compound  space group  system  measured  functional  remark  result
γ-CuTi  P4/nmm, #129  (1 0 0) facet, 6.2 Å thick  -  PBE  -  work function 3.59 eV
Tl₃Cl₂I  P6̄m2, #187  (112̄0) facet, 6.9 Å thick  -  LDA  -  electron affinity (EA) 3.38 eV
In₂PAs  Pmn2₁, #31  Si on the As site (Si_As), site fraction 1/8  -  LDA  -  computed energy gap between occupied and unoccupied states 0.000 eV
NbYLa₂O₇  Ama2, #40  -  -  PBEsol  -  average bond length from Y to its 4 closest atoms 2.278 Å
MoWSe₄  P6̄m2, #187  -  Mo0.5W0.5Se2 (monolayer, P63/mmc): optical gap 1.65 eV (monolayer, 12 K, photoluminescence)  PBEsol  -  computed largest eigenvalue gap in the neighborhood of the Fermi level 0.746 eV; computed energy gap between occupied and unoccupied states 0.746 eV
Li₅NaCl₄Br₂  C2/m, #12  -  -  PBEsol  -  static dielectric constant 24.5
HAlO2  Cmc21  neutral Al vacancy, 32-atom cell, from the pure elements  -  MACE-MPA-0 (machine-learned potential)  doubtful: it includes the strain energy of another functional's geometry  energy of formation 12.29 eV
Si  Ia-3  (001) surface, 10.0 Å film, hydrogen-capped  -  PBE  -  E_vac − E_VBM 4.29 eV